Calculated properties

InPS4 [I222] / r²SCAN+D3(BJ) / volume per atom: 25.4 Å³ per atom; vs measured: InPS4 (I-4): volume 23.87 Å³/atom (diffraction)